DFT results

With mBJ, we obtain for Cd2BeSe3 (space group I-4m2) a hole mass (harmonic mean over directions) of 0.430 m_e. With DFT (PBEsol), we obtain for SrNi2Ge2 (space group I4/mmm) an elastic constant C33 of 104.1 GPa, an elastic constant C44 of 42.33 GPa, a Poisson's ratio (Hill average) of 0.284, a longitudinal speed of sound in a polycrystal of 4.483 km/s, a transverse speed of sound in a polycrystal of 2.461 km/s and an elastic Debye temperature of 315.5 K. In the lab, it shows a Debye temperature of 287 K (ThCr2Si2-type body-centered tetragonal, ceramic, calorimetric, thermal relaxation calorimetry).